Simulation summary

BaIrSr in R3̄m
functional: vdW-DF-cx
volume per atom: 31.5 Å3/atom

Ag₁₅Ir₁₅Pd₂S₃₂ in Pm
functional: r²SCANh
volume per atom: 19.5 Å3/atom

Co₂Zn in P2₁/m
functional: r²SCAN
volume per atom: 11.6 Å3/atom

BaHf₂Li₆O₂₀Ti₆ in R3̄
functional: r²SCAN+U
volume per atom: 11.1 Å3/atom

BLa₇O₄₈Sb₈Ti₈ in P3
functional: HSE06
volume per atom: 13.6 Å3/atom

CoFeSi in Pnma
functional: r²SCAN
volume per atom: 11.0 Å3/atom

NiAs-type TiAs in P63/mmc
functional: r²SCAN+rVV10
volume per atom: 17.5 Å3/atom

CsCuMo₃O₁₀ in Pna2₁
functional: r²SCAN+U
volume per atom: 19.2 Å3/atom

ScNb2AlB4 in P63/mmc
functional: r²SCAN
volume per atom: 11.6 Å3/atom

Al₃Ge₃La₅O₁₈ in P1̄
functional: HSE06
volume per atom: 11.2 Å3/atom

AlCl₃LiNb₂Se₃Te in R3
functional: optB86b-vdW
volume per atom: 25.4 Å3/atom

Ir₁₅La₁₆O₄₈Tb in P1
functional: r²SCANh
volume per atom: 12.8 Å3/atom

AgAl3 in Pm-3m
functional: r²SCAN+rVV10
volume per atom: 16.4 Å3/atom

La₇N₃₂Nb₁₆ in Cm
functional: r²SCAN
volume per atom: 12.7 Å3/atom

GeMnSb₂ in I4̄2d
functional: HSE06+D3
volume per atom: 28.8 Å3/atom

vanadium pentoxide in C2/m
functional: r²SCAN
volume per atom: 12.8 Å3/atom
measured: volume 12.42 Å³/atom (diffraction)

As₄Cs₂In₂K₂Mg in C2/m
functional: r²SCAN+rVV10
volume per atom: 32.8 Å3/atom

PdTe₃ in P3̄m1
functional: r²SCAN
volume per atom: 26.8 Å3/atom

ThS2 in P63/mmc
functional: HSE06+D3
volume per atom: 26.4 Å3/atom
measured: ThS2 (Pnma): volume 22.29 Å³/atom (diffraction)

Co2HfGe in Fm-3m
functional: r²SCAN
volume per atom: 13.4 Å3/atom

Ag16Sn7MoSe8S15Cl in P1
functional: r²SCAN+rVV10
volume per atom: 24.8 Å3/atom

CsH₄In in Pnma
functional: r²SCAN
volume per atom: 21.4 Å3/atom

B₁₈F₂Mg₆Sc₁₅ in P31m
functional: r²SCAN
volume per atom: 13.8 Å3/atom

Ag₇As₈CuHgO₃₂Sr₇ in P1
functional: r²SCANh
volume per atom: 14.8 Å3/atom